* AlPO$_{4}$ (P4/m): r2SCAN meta-GGA magnetic moment per atom 0.00 μB per atom
* Al$_{2}$MoSe$_{4}$ (P1): r2SCAN+rVV10 mass per unit volume 4.77 g/cm3, decomposition energy ΔE$_{d}$ (compound minus competing phases) 58 meV atom⁻¹, cohesive energy E$_{c}$ 4.29 eV/atom
* KSr$_{3}$AlTiRu$_{2}$O$_{12}$ (Fd-3m): r2SCAN meta-GGA E$_{f}$ -2.52 eV/atom
* Ir$_{3}$Cu$_{5}$ (P4$_{1}$32): r2SCAN meta-GGA average volume per atom 12.7 Å³/atom
* Sr2SnI3 (P-3m1), gap: HSE06, wavelength: 589, thickness: 500: r2SCAN+rVV10 with independent particles and HSE06's gap, at long wavelengths static refractive index in the independent-particle approximation 2.47, zero-frequency birefringence at the independent-particle level 0.333
* HB3O5 (P21), (110) surface: r2SCAN meta-GGA γ$_{surf}$ 0.53 J/m2
* mackinawite (FeS): r2SCAN meta-GGA average volume per atom 19.5 Å³/atom; vs experiment: volume 17.03 Å³/atom (298 K, diffraction)
* V12Cu3Ga4AlN4 (P1), (01-1) surface: r2SCAN meta-GGA γ$_{surf}$ 2.46 J/m2
* NaV(SO4)F2 (Pccn), element: Na: PBEsol+U+V (each end's U and V by linear response) average voltage for full Na extraction (PBEsol+U+V) 5.22 V
* LaAuO$_{3}$ (Pnma): G0W0 with the Bethe-Salpeter equation (from r2SCAN) lowest G₀W₀-BSE excitation energy at Q = 0 2.14 eV, calculated binding energy of the exciton associated with the optical gap 0.66 eV
* BeMoN$_{2}$ (R3m): HSE06 hybrid DFT calculated direct gap E$_{g}$^dir 1.91 eV
* Ti$_{3}$Mo (R-3m): r2SCAN meta-GGA average volume per atom 16.6 Å³/atom
* C8MnTi15 (#160): DFT (PBEsol) (remark: the magnetic order is undecided) magnetic moment per atom 0.08 μB per atom
* BN (P6$_{3}$mc): HSE06 hybrid DFT calculated direct gap E$_{g}$^dir 8.31 eV; vs experiment: BN (hexagonal (h-BN), P63/mmc): smallest direct gap 6.45 eV (film, doped, 300 K, photocurrent excitation spectroscopy)
* NiTe (P-3m1): r2SCAN+rVV10 average volume per atom 21.9 Å³/atom; vs experiment: NiTe (P63/mmc): volume 18.45 Å³/atom (diffraction)
* YMgFe$_{2}$ (P4mm): r2SCAN meta-GGA E$_{f}$ 0.19 eV/atom
* Fe$_{11}$O$_{16}$ (R-3m): r2SCAN+U E$_{f}$ -1.60 eV/atom
* Mo$_{2}$CrB$_{2}$ (P4/mbm): DFT (PBEsol) B$_{0}$ 325 GPa
* Mn$_{6}$Pd$_{5}$Al$_{7}$ (P-62m): r2SCAN meta-GGA (remark: the magnetic order is undecided) largest local moment 3.91 μ_B, μ_0M_s 1.02 T, magnitude of the spin polarization at the Fermi level 29 %, energy of the lowest non-ferromagnetic order relative to the ferromagnetic state 0.0 meV per magnetic atom
* Nb$_{2}$Se$_{5}$ (P2$_{1}$/m): r2SCAN+rVV10 magnetic moment per atom 0.00 μB per atom
* CuCoIn$_{2}$Se$_{5}$ (Cmcm): r2SCAN+rVV10 average volume per atom 21.6 Å³/atom
* FeTa$_{3}$N$_{6}$ (Cm): r2SCAN meta-GGA average volume per atom 12.3 Å³/atom
* Cu$_{2}$Cd$_{3}$O$_{5}$ (C2/c): DFT (HSE06) bandgap of the HSE06 calculation used as input to G0W0 1.04 eV
* GaHf$_{2}$O$_{4}$ (P2$_{1}$/m): r2SCAN meta-GGA mass per unit volume 9.09 g/cm3, cohesive energy E$_{c}$ 7.04 eV/atom, electronic density of states at the Fermi level N(E$_{F}$) 0.045 per eV per atom
* Mg$_{3}$B$_{6}$C$_{8}$ (P2$_{1}$): r2SCAN meta-GGA magnetic moment per atom 0.00 μB per atom
* LaMgSi2 (Cmmm): r2SCAN meta-GGA magnetic moment per atom 0.00 μB per atom
* Ba$_{3}$Ni$_{3}$As$_{4}$ (Imm2): r2SCAN meta-GGA calculated band gap 0.00 eV
* PrZrCl$_{7}$ (P-1): r2SCAN+rVV10 E$_{f}$ -2.37 eV/atom
* CrVO4-type FePO$_{4}$: r2SCAN+U B$_{0}$ 111 GPa; vs experiment: bulk modulus 104 GPa (high-pressure neutron powder diffraction)
* Fe$_{6}$In$_{7}$GaO$_{21}$ (P6$_{3}$/m): LDA+U, by the generalised Bloch theorem spin-spiral period length 2π/q via the generalized Bloch theorem (GBT) 13 angstrom
* La$_{2}$PtO$_{5}$ (I4/mcm): r2SCAN meta-GGA average volume per atom 16.1 Å³/atom
* ScNbO4 (P21212): r2SCAN meta-GGA calculated direct gap E$_{g}$^dir 3.03 eV; vs experiment: ScNbO4 (monoclinic wolframite-type, P2/c): band gap 4.8 eV (powder, UV-vis diffuse reflectance)